Within MACE-MPA-0 (machine-learned potential), FeMoSi2 (space group P21) (+1% biaxial strain in the (001) plane) is found to have a volume of 13.2 Å³ per atom. In3AlP2As2 (space group R3m) was studied in DFT (PBE), where its density equals 4.580 g/cm³, its mean distance to the nearest neighbour equals 2.546 Å, its lattice constant a equals 4.212 Å, its lattice constant c equals 41.29 Å and its mean distance from the In site to its 4 nearest neighbours equals 2.599 Å. NiAg2Cu4 (space group I4mm) ((001) in-plane biaxial strain of -4.5%) was studied in revTPSS, where its density of states within about 0.2 eV of the Fermi level equals 0.400 states/eV per atom. Within revTPSS, V3B4 (space group Immm) is found to have a density of states within about 0.2 eV of the Fermi level of 0.403 states/eV per atom. Within PBE+U, Rb2MnI6O18 (space group R-3) is found to have a volume of 16.9 Å³ per atom. An atomically thin sheet of MoReS2Se2 (uniaxial strain of +4.5% in the sheet plane, transverse to the shortest primitive vector, no Poisson relaxation) was studied in DFT (PBEsol), where its mean distance to the nearest neighbour equals 2.428 Å, its height between the outermost atoms equals 3.364 Å, its shortest distance from S to its first shell of neighbours equals 2.372 Å and its longest distance from S to its first shell of neighbours equals 2.491 Å. Ge2SiN4 (space group R3m) was studied in PBE0@PBE, where its calculated band gap equals 3.89 eV. Measurements on Rb2PdC2 (P-3m1) find a volume of 26.30 Å³/atom (diffraction). Within PET-OMAD-S (machine-learned potential), Rb2PdC2 (space group P-3m1) is found to have a volume of 25.8 Å³ per atom.